α-WO₃ (space group P4/ncc), -3% uniaxial strain along [110] by rev-vdW-DF2 → calculated band-gap energy 1.35 eV [experiment: unstrained WO3 (P21/c): band gap 2.7 eV]
cubic Ba₂ZrTiS₆ (barium zirconium titanium sulfide) (space group Fm-3m) by HSE06 → calculated band-gap energy 0.74 eV
tetragonal intermetallic TaIrPtZn (space group I-4m2) by r²SCAN+rVV10 → calculated band-gap energy 0.00 eV
rhombohedral ordered MgS₀.₅Se₀.₅ (space group R-3m) by HSE03 → calculated band-gap energy 2.67 eV
orthorhombic intermetallic VNi₂ (space group Immm), on the lattice of MoNi2 by HSE06 → calculated band-gap energy 0.00 eV
MoRuAu (space group I4mm) by HSE12s → calculated band-gap energy 0.00 eV
BaNb2O6 (space group Pbam) by HISS → calculated band-gap energy 4.88 eV [experiment: BaNb2O6 (C2221): band gap 3.77 eV (powder, diffuse reflectance)]
orthorhombic AgGaSe₂ (silver gallium selenide) (space group Pmn2₁) by HSE06 → calculated band-gap energy 0.00 eV [experiment: AgGaSe2 (I-42d): band gap 1.7 eV (optical absorption edge)]
orthorhombic intermetallic AuLi (space group Pmma) by LDA → calculated band-gap energy 0.00 eV
tetragonal intermetallic Ta₂Co (space group I4/mcm) by BEEF-vdW → calculated band-gap energy 0.00 eV [experiment: band gap 0 eV (C16, a metal, no gap)]
orthorhombic intermetallic Ca₃YLu₂Ir₆ (space group Cmmm) by BEEF-vdW → calculated band-gap energy 0.00 eV
rhombohedral InFeB₂O₆ (space group R-3), +2% uniaxial strain along [11-20] by HSE06 (remark: not the ground state) → calculated band-gap energy 3.48 eV
NiAs-type ScTe (space group P6₃/mmc), -1% uniaxial strain along [1-100] by LDA → calculated band-gap energy 0.00 eV
monoclinic La₄Te₂Se₂HF₃ (space group Cm) by HSE06 → calculated band-gap energy 1.75 eV
tetragonal intermetallic SrTiPt₂In (space group I-4m2), on the lattice of SrTiPt2Al by WC → calculated band-gap energy 0.00 eV
tetragonal ordered Sn₀.₂Si₀.₈C (space group I-4) by HLE17 → calculated band-gap energy 2.42 eV
GaAsSe4 (space group P-42c) by rVV10 → calculated band-gap energy 0.74 eV
rhombohedral AlN (aluminum nitride) (space group R3m) by PBEsol → calculated band-gap energy 3.70 eV [experiment: AlN (2H, P63mc): band gap 6.2 eV (direct)]
tetragonal SmBi₂O₄Cl (space group P4/mmm) by HSE06 → calculated band-gap energy 0.00 eV
tetragonal intermetallic TiRh₂Al₃ (space group P4/mmm), +1.5% biaxial strain in the (001) plane by HSE06 → calculated band-gap energy 0.00 eV
hexagonal BaMgPH (space group P6₃mc), -2% biaxial strain in the (0001) plane by DD-RSH-CAM → calculated band-gap energy 2.09 eV
tetragonal Cs₃AgAuCl₂Br₃ (space group I4mm) by DD-r²SCANH → calculated band-gap energy 4.39 eV
rhombohedral HgSiF₆ (space group R-3) by HSE06 → calculated band-gap energy 5.31 eV
delafossite AgInO₂ (space group R-3m), +1% uniaxial strain along [11-20] by PBEsol → calculated band-gap energy 0.27 eV [experiment: unstrained AgInO2 (α, delafossite, R-3m): band gap 1.92 eV]
LaIr (space group P63/mmc) by HSEsol → calculated band-gap energy 0.00 eV
monoclinic Sr₃Ca₃Pt₃Ag₂Au (space group C2), +2.4% biaxial strain in the (100) plane, other dimensions held by PBEsol → calculated band-gap energy 0.00 eV
rhombohedral BaTiF₆ (barium titanium fluoride) (space group R-3m), +2.4% uniaxial strain along [11-20], other dimensions held by PBEsol+SOC → calculated band-gap energy 4.56 eV
MgSc2ZrO (space group P4/mmm) by mBEEF → calculated band-gap energy 0.00 eV
monoclinic InGa₂AlN₂As₂ (space group Pm) by r2SCAN → calculated band-gap energy 0.00 eV
tetragonal intermetallic In₃IrAu₂ (space group P4/mmm) by HSE06 → calculated band-gap energy 0.00 eV
Pd2AgZn (space group Fm-3m), at 4 GPa by BEEF-vdW → calculated band-gap energy 0.00 eV
tetragonal intermetallic CoNiCu₄ (space group P4/mmm) by BLYP → calculated band-gap energy 0.00 eV